First-principles data

When the (100) surface of PtSnTe in P2_13, #198 is calculated with DFT (r2SCAN), the surface energy is 0.77 J/m².

When the (103) surface of BaAu2Zn2 in P4/nmm, #129 is calculated with r2SCAN+rVV10, the work function is 3.36 eV.

When HfZrN in P-3m1 is calculated with DFT (r2SCAN), the volume is 15.9 Å³ per atom.

As measured, Ti (P63/mmc) has a mean surface energy of 1.7 J/m². When the (11-22) surface of α-Ti is calculated with DFT (r2SCAN), the surface energy is 2.27 J/m².

We ran hybrid DFT (HSE06) on Mg2Zr5O12 in P-1, #2 and found that its computed least direct gap is 5.72 eV.

We ran r2SCAN+rVV10 on the (101) surface of BeZnSn2As4 in I-4 (remark: may be polar) and found that its surface energy is 0.98 J/m².

We ran DFT (r2SCAN) on SrCa2O3 in P-3m1, #164 and found that its shear modulus is 72 GPa and its Young's modulus is 176 GPa.

When the (100) surface of Ca3Al3N5 in P-1, #2 is calculated with r2SCAN+rVV10, the surface energy is 1.52 J/m².

When Ga2Se5 in C2/m, #12 is calculated with optB86b-vdW, the volume is 24.9 Å³ per atom.

When Ag2GeS3 (Cmc21) is measured, the volume is 22.06 Å³/atom (diffraction). When Ag2GeS3 in P2_12_12_1, #19 is calculated with r2SCAN+rVV10, the volume is 21.2 Å³ per atom.

We ran DFT (r2SCAN) on Ba2TeBr2 in P-3m1, #164 and found that its volume is 40.6 Å³ per atom.

We ran DFT (r2SCAN) on a neutral sulfur monovacancy in Sr2Bi2S5 in P-3m1, #164 (S-rich limit) and found that its defect formation energy is 1.97 eV.

We ran DFT (r2SCAN) on Zr4AlGe7 in I-4m2, #119 and found that its density is 6.87 g/cm³, its energy above competing phases is -3 meV/atom, its cohesive energy is 5.10 eV/atom and its states at Fermi level is 0.19 per eV per atom.

When perovskite YVO3 in Pnma, #62 is calculated with r2SCAN+U+rVV10, the shear modulus is 95 GPa and the Young's modulus is 247 GPa.

We ran r2SCAN+rVV10 on ScAsTe3 in P2_1/m, #11 and found that its density is 5.55 g/cm³, its energy above competing phases is 18 meV/atom and its cohesive energy is 3.66 eV/atom.

We ran TASK on CdZn2Se3 in Cmc21 and found that its computed excess of the least direct gap over the band gap in TASK is 0.00 eV.